Computed values

Ba4Ni9In13 (P-6m2) by GGA-PBE => largest on-site spin moment 0.000 Bohr magnetons
Na3OCl (Pm-3m), -2% biaxial strain in the (001) plane by r²SCAN => mean atomic volume 17.2 A^3/atom; vs experiment: unstrained Na3OCl (Pm-3m): volume 18.18 Å³/atom (diffraction)
cubic CaCl<sub>2</sub> (Fm-3m) by GGA-PBEsol => frequency of the lowest Γ-point optical mode (negative values denote imaginary frequencies) 159.0 cm⁻¹, relative permittivity ε<sub>r</sub> (electronic contribution, averaged over directions) 3.223
rhombohedral Hf<sub>2</sub>Zr<sub>2</sub>NbN<sub>5</sub> (R-3m) by vdW-DF2 => mean atomic volume 12.5 A^3/atom
trigonal Ga<sub>3</sub>AlSb<sub>4</sub> (P3m1), shear strain of +0.75% between the [1-100] and [11-20] directions by GGA-PBEsol => elastic strain energy 0.277 meV/atom, σ<sub>shear</sub> 0.231 GPa
hexagonal Ti<sub>4</sub>CdSnC<sub>2</sub> (P-6m2), -1.2% (0001) biaxial strain by PET-OMAD-S (machine-learned potential) => elastic strain energy 3.871 meV/atom, average in-plane stress (σ<sub>xx</sub> + σ<sub>yy</sub>)/2 (tensile > 0) -3.620 GPa
monoclinic GeSi<sub>2</sub>O<sub>6</sub> (C2), +1% (001) biaxial strain by r²SCAN => theoretical band-gap energy 5.22 eV
cubic AgRu<sub>3</sub> (Pm-3m), keeping the Ru<sub>3</sub>Rh lattice by GGA-PBEsol => average distance from each atom to its closest neighbor 2.665 Å, mean Ag-site bond distance (CN = 12) 2.665 Å